Calculated properties

* ordered GaP0.75As0.125Sb0.125 (space group Amm2, No. 38): HSE06 hybrid DFT formation energy from the elements -0.44 eV/atom
* SnAu3Mg2Sr3 (space group Amm2, No. 38): vdW-DF2 (remark: doubtful: it includes the strain energy of another functional's geometry) formation energy from the elements -0.75 eV/atom
* MoLaO4 (space group C2/c, No. 15): HSE06 hybrid DFT (remark: doubtful: it includes the strain energy of another functional's geometry) formation energy from the elements -2.71 eV/atom
* SiO2 (space group P21/c): rev-vdW-DF2 (remark: doubtful: it includes the strain energy of another functional's geometry) formation energy from the elements -2.92 eV/atom [measured: SiO2 (alpha, P3121): formation enthalpy -910.94 kJ/mol, or -3.1471 eV/atom (298 K)]
* Sn4PbHgTeSSe4 (space group Cmmm, No. 65): DFT (PBEsol) formation energy from the elements -0.36 eV/atom
* Co2IrNiTi8 (space group I4/mmm, No. 139): DFT (PBEsol) formation energy from the elements -0.42 eV/atom
* Sn2BaO3 (space group Imma, No. 74): SevenNet-l3i5 (machine-learned potential) (remark: doubtful: it relaxed to a cell whose proportions differ from the given one's by over 8%) formation energy from the elements -1.79 eV/atom
* Ni4InSn6 (space group I-42m): DFT (PBEsol) formation energy from the elements -0.16 eV/atom
* LaAuAsH (space group P3m1): DFT (PBEsol) formation energy from the elements -0.84 eV/atom
* ZrAuGa (space group Pnma): DFT (PBEsol) formation energy from the elements -0.68 eV/atom
* Ir4Cu (space group I4/m): HSE06 hybrid DFT formation energy from the elements 0.08 eV/atom
* InGaSbAlAs4 (space group I-4): r2SCAN meta-GGA formation energy from the elements -0.17 eV/atom
* RuFeBa3O8 (space group R3m, No. 160): r2SCAN meta-GGA formation energy from the elements -2.15 eV/atom
* Ca2AlGaAs2O2 (space group Cm): HSE06 hybrid DFT formation energy from the elements -1.84 eV/atom
* Ba2GeO2Te2 (space group P21/m): r2SCAN meta-GGA (remark: doubtful: it includes the strain energy of another functional's geometry) formation energy from the elements -1.91 eV/atom
* K3LaBr6 (space group R-3): PET-OMat-S (machine-learned potential) formation energy from the elements -2.01 eV/atom
* cubic zinc nitride: HSE06 hybrid DFT formation energy from the elements 0.06 eV/atom [measured: formation enthalpy -23 kJ/mol, or -0.047 eV/atom (298 K, Kubaschewski thermochemical tables)]
* VMoNb2S8 (space group P-6m2, No. 187): r²SCAN+D3(BJ) formation energy from the elements -1.17 eV/atom
* V3TaO10 (space group P1, No. 1): vdW-DF (remark: doubtful: it includes the strain energy of another functional's geometry) formation energy from the elements -2.70 eV/atom
* YNiZn4 (space group P-6m2): r2SCAN meta-GGA formation energy from the elements -0.38 eV/atom
* Zn3LiIr2Mg2 (space group C222, No. 21): r2SCAN meta-GGA formation energy from the elements -0.32 eV/atom
* 1T-TiSSe (space group P3m1): rev-vdW-DF2 formation energy from the elements -1.32 eV/atom
* Au2Ag2As3PO8 (space group Pm, No. 6): rev-vdW-DF2 formation energy from the elements -0.82 eV/atom
* GaNi2AgF8 (space group Cmmm, No. 65): r2SCAN meta-GGA formation energy from the elements -2.21 eV/atom
* GaPdRu2Sc4 (space group R-3m, No. 166): r2SCAN meta-GGA formation energy from the elements -0.74 eV/atom
* IrNaK2H6 (space group Fm-3m, No. 225): HSE06 hybrid DFT formation energy from the elements -0.44 eV/atom
* Hf4Ru3Ir (space group I4/mmm): r2SCAN meta-GGA formation energy from the elements -0.88 eV/atom
* Hf4ScN4 (space group I4/m, No. 87): MS-B86bl (remark: doubtful: it includes the strain energy of another functional's geometry) formation energy from the elements -1.53 eV/atom
* Ru5Pt4 (space group I4/mmm): SevenNet-l3i5 (machine-learned potential) formation energy from the elements 0.01 eV/atom
* ordered Zn0.8Hg0.2Se0.2Te0.8 (space group P1, No. 1): PET-OMat-S+D3(BJ) (machine-learned potential) formation energy from the elements -0.36 eV/atom
* Pb3MgS2SeTe (space group I4mm, No. 107): HSE06 hybrid DFT (remark: doubtful: it includes the strain energy of another functional's geometry) formation energy from the elements -0.66 eV/atom
* Ca4GeSe5 (space group I4, No. 79): vdW-DF3-opt2 (remark: doubtful: it includes the strain energy of another functional's geometry) formation energy from the elements -1.72 eV/atom